Within MS2, Ti3SiGe4 (No. 156) (remark: doubtful: it includes the strain energy of another functional's geometry) is found to have an E_form of 0.5 eV atom⁻¹. Hg5S2Se2Te (Imm2) (+4.5% shear strain between [010] and [100]) was studied in PBEsol, where its strain energy Es equals 1.370 meV/atom and its σ_shear equals 0.349 GPa. Within rSCAN, Ir7Pt (Cmmm) (+1.2% biaxial strain in the (010) plane) is found to have a density of states within about 0.2 eV of the Fermi energy of 1.021 states/eV per atom. In experiments on HfO2 (P21/c), the band gap is 5.9 eV. Within PBEsol0, HfO2 (No. 12) is found to have a calculated energy gap of 7.3 eV. Pd2GeSi (Pmn21) was studied in PET-OMat-S (machine-learned potential) (remark: without LO-TO splitting), where its highest phonon wavenumber at q = 0 (without LO–TO splitting) equals 348 cm⁻¹. Experiment gives ZrN (B1, Fm-3m) a formation enthalpy of -365.5 kJ/mol. ZrN (No. 194) was studied in AM05, where its E_form equals -1.8 eV atom⁻¹. Ruddlesden-Popper Ba2SnO4 (No. 139) (+1.5% biaxial strain in the (001) plane) was studied in PET-OMat-S (machine-learned potential), where its strain energy Es equals 3.911 meV/atom and its average in-plane stress (tensile positive) equals 2.359 GPa. Within PET-OMAD-S (machine-learned potential), Cd2SSe (P4/mmm) is found to have a cell volume per atom of 21 Å3/atom. Within PBEsol, cubic perovskite RbMgF3 (Pm-3m) is found to have an ε(0) of 6. When unstrained CaZn2P2 (P-3m1) is measured, the volume is 19.31 Å³/atom (diffraction). Within PET-OMAD-S+D3(BJ) (machine-learned potential), CaZn2P2 (No. 164) (-0.75% biaxial strain in the (11-20) plane) is found to have a cell volume per atom of 18 Å3/atom. Within PBEsol, awaruite (Ni3Fe) (+3% biaxial strain in the (001) plane) is found to have a D_calc of 8.878 g/cm3, a mean nearest-neighbor separation of 2.460 angstrom, a shortest Ni–neighbor distance in the first coordination shell of 2.460 angstrom, a maximum distance from Ni to its first-shell neighbors of 2.539 angstrom and a lattice strain perpendicular to the (001) planes of -3.528 %. Within r2SCAN, CsFeS2 (No. 71) (+1% uniaxial strain along [010]) is found to have a net spin moment of 0.0 μB/atom. RuBC (No. 187) (on the lattice of CoBC) was studied in PBEsol, where its density of states within about 0.2 eV of the Fermi energy equals 0.800 states/eV per atom. Within PBE, Mo3Al (No. 225) is found to have a cell volume per atom of 16 Å3/atom. Within r2SCAN, Ga2BiI (No. 156) (remark: doubtful: it includes the strain energy of another functional's geometry) is found to have an E_form of 0.0 eV atom⁻¹. Within PBE+D3(BJ), demicheleite-(Br) (BiSBr) (Pnma) (+2.4% uniaxial strain along [010]) is found to have an electron effective mass m* of 0.39 m₀. MnBi2SnO6 (Cm) was studied in LDA, where its density of states within about 0.2 eV of the Fermi energy equals 0.108 states/eV per atom, its DOS spin polarization near EF equals 17.30 % and its maximum atom-resolved spin moment equals 4.491 Bohr magnetons. In the lab, PbTiO3 (P4mm) shows a = 3.897 Å (tetragonal perovskite, ceramic, X-ray diffraction) and a density of 7.95 g/cm³ (tetragonal, single crystal, 293 K). tetragonal PbTiO3 (No. 99) was studied in PBE, where its a-axis length equals 3.842 angstrom, its cell parameter along the c axis equals 4.761 angstrom, its D_calc equals 7.162 g/cm3, its mean nearest-neighbor separation equals 1.993 angstrom, its shortest Pb–neighbor distance in the first coordination shell equals 2.488 angstrom and its maximum distance from Pb to its first-shell neighbors equals 2.488 angstrom. Cr3GeN (No. 166) (on the lattice of Cr3SnN) was studied in PBE, where its mean nearest-neighbor separation equals 2.142 angstrom and its mean bond length between the Ge site and its 12 nearest neighbours equals 2.798 angstrom. Within PBE, NbCr2MoP4 (No. 6) (at 6 GPa) is found to have a cell volume per atom of 14 Å3/atom. ordered LiCl0.75Br0.25 (No. 65) was studied in r2SCAN (remark: doubtful: it includes the strain energy of another functional's geometry), where its E_form equals -2.0 eV atom⁻¹. Li2PdO2 (No. 71) (-2.25% uniaxial strain along [010]) was studied in PBE0@PBE, where its calculated lowest direct bandgap equals 4.502 eV. Within r2SCAN, W2MoSi6 (No. 12) (+1% biaxial strain in the (010) plane, other dimensions held) is found to have a lowest zone-center optical phonon frequency (negative if imaginary) of 127.5 cm⁻¹. K2LiFeO3 (No. 67) was studied in PBE+U, where its maximum atom-resolved spin moment equals 4.090 Bohr magnetons.